Simulation summary

DFT (PBE) gives PbI2 (space group #65) an atomic volume of 48.9 Å³/atom. As measured, PbI2 (R-3m) has a volume of 41.84 Å³/atom (diffraction). r2SCAN+rVV10 gives Ni(NH3)2Br2 (space group C2/m) a density of 3.28 g cm⁻³, a decomposition energy (negative if stable) of -21 meV/atom and a cohesive energy Ec of 3.42 eV per atom. hybrid DFT (HSE06) gives CsTaO3 (space group Pm-3m) a theoretical minimum direct band gap of 3.11 eV. r2SCAN+D4 predicts that SbAsF8 (space group P1) has a formation enthalpy of -2.36 eV per atom. DFT (LDA) predicts that Li2WS4 (space group #82) has an atomic volume of 20.7 Å³/atom. r2SCAN+U gives Ba2CrF6 (space group P-1) an atomic volume of 15.4 Å³/atom. DFT (r2SCAN) predicts that Lu4Fe3O12 (space group #12) has a density of 8.22 g cm⁻³, a decomposition energy (negative if stable) of -5 meV/atom and a cohesive energy Ec of 6.17 eV per atom. DFT (r2SCAN) predicts that CuMn2O3 (space group #71) has a maximum local magnetic moment of 3.86 μB, a volume magnetization μ0M of 0.00 T, an absolute DOS spin polarization at EF of 0.0 % and a min(E_non-FM) − EFM of -32 meV per magnetic atom. DFT (r2SCAN) gives Li3Sr4H12 (space group Im-3m) a formation enthalpy of -0.45 eV per atom. r2SCAN+D4 predicts that PH2Cl (space group #36) has a net magnetization of 0.00 Bohr magnetons per atom. DFT (r2SCAN) predicts that GeReO4 (space group #12) has an εp of occupied O states of -5.48 eV. DFT (r2SCAN) predicts that Eu2AlSiO6 (space group #5) has a formation enthalpy of -3.26 eV per atom. hybrid DFT (HSE06) predicts that enargite-type Cu3PSe4 has a theoretical minimum direct band gap of 1.10 eV. When it is measured, the band gap is 1.35 eV (optical band gap). hybrid DFT (HSE06) predicts that Rb2ZnI4 (space group #11) has a theoretical minimum direct band gap of 4.16 eV. DFT (r2SCAN) predicts that CoNi (space group #194) has a maximum local magnetic moment of 1.97 μB, a volume magnetization μ0M of 1.40 T, an absolute DOS spin polarization at EF of 73 % and a min(E_non-FM) − EFM of 98 meV per magnetic atom. Experiment gives CoNi (alloy, Fm-3m) an ordered moment of 1.8 μB (for Co, neutron diffuse scattering) and a saturation moment per atom of 1.235 μB (magnetic induction). DFT (r2SCAN) gives Ta2Ni3Si (space group #194) (treated as non-magnetic) an atomic volume of 12.7 Å³/atom. r2SCAN+D4 predicts that IrTeCl (space group P63mc) has a theoretical band gap of 1.54 eV. r2SCAN+U predicts that murdochite-type Ni6MnO8 (space group Fm-3m) has a density of 6.14 g cm⁻³. hybrid DFT (HSE06) predicts that CsCrCl3 (space group #15) has a theoretical band gap of 3.24 eV. DFT (r2SCAN) predicts that Cs2NaInCl6 (space group Fm-3m) has a formation enthalpy of -1.98 eV per atom. r2SCAN+U gives CsNiF4 (space group I41/a) a density of 3.62 g cm⁻³ and a decomposition energy (negative if stable) of 152 meV/atom. DFT (r2SCAN) gives Tb2Ru2CuSi (space group #12) (remark: 4f moments left out; the magnetic order is undecided) a net magnetization of 0.07 Bohr magnetons per atom. DFT (r2SCAN) predicts that PdHg (space group #198) has a density of 14.07 g cm⁻³, a decomposition energy (negative if stable) of 74 meV/atom, a cohesive energy Ec of 2.43 eV per atom and a DOS at EF of 0.41 per eV per atom. When PdHg (potarite, P4/mmm) is measured, the density is 14.88 g/cm³ (measured on natural mineral). r2SCAN+rVV10 gives LaGeBr (space group #164) a formation enthalpy of -1.48 eV per atom.